| Formula | Symmetry | System | Functional | Remark | Result | expt. |
|---|---|---|---|---|---|---|
| MnCoPt6 | P4/mmm | - | LDA (VWN) | - | electronic DOS in a window of about ±0.2 eV centered on the Fermi energy 1.375 states/eV per atom; spin polarization ratio near the Fermi energy -29.82 %; max. atomic spin moment ms 3.694 Bohr magnetons | - |
| beta-silicon nitride | - | P63 starting geometry | PBE+D3(BJ) | - | volume 10 Å3/atom | volume 10.42 Å³/atom (diffraction) |
| TaWCo6 | P4/mmm | - | DFT-PBEsol | - | volume 11 Å3/atom | - |
| Ti2Si3C5 | P3m1 | - | DFT-r2SCAN | - | cell parameter a 3.171 Å; lattice constant c 13.13 Å; calculated density 3.486 g cm⁻³; average nearest-neighbour interatomic distance 1.917 Å; shortest Ti–neighbor distance in the first coordination shell 1.979 Å; maximum first-shell Ti–neighbour separation r_max 2.092 Å | - |
| La2S2Te | I4/mmm | - | GW (G0W0 from PBE) | - | calculated band gap Eg 1.9 eV | - |
| CrFe2CoNi8 | P4/mmm | - | MACE-MPA-0 (machine-learned potential) | - | G_Hill 106.0 GPa; Hill Young's modulus EH 270.9 GPa; elastic constant C11 297.3 GPa; elastic constant C12 157.3 GPa; elastic constant C13 151.6 GPa; elastic constant C33 319.2 GPa | - |
| ordered In0.5Al0.5P | P-4m2 | - | MACE-MPA-0+D3(BJ) (machine-learned potential) | - | bulk modulus B 92 GPa | - |
| YPbPS | P4/mmm | biaxially strained by +2.4% in the (001) plane | SevenNet-0 (machine-learned potential) | without LO-TO splitting | ω_max(Γ) 207 cm⁻¹ | - |
| Ag3AuI4 | P3m1 | - | PET-OMAD-S+D3(BJ) (machine-learned potential) | - | bulk modulus B 30 GPa | - |
| tantalum nitride | I41md | biaxially strained by -0.5% in the (110) plane | DFT-r2SCAN | - | strain energy 1.342 meV/atom; ⟨σ∥⟩ (tension positive) -4.031 GPa | - |
| BaCrF5 | P212121 | - | DFT-r2SCAN | - | max. atomic spin moment ms 2.860 Bohr magnetons | - |
| WMo2 | P-3m1 | - | LDA+SOC | - | calculated band gap Eg 0.0 eV | - |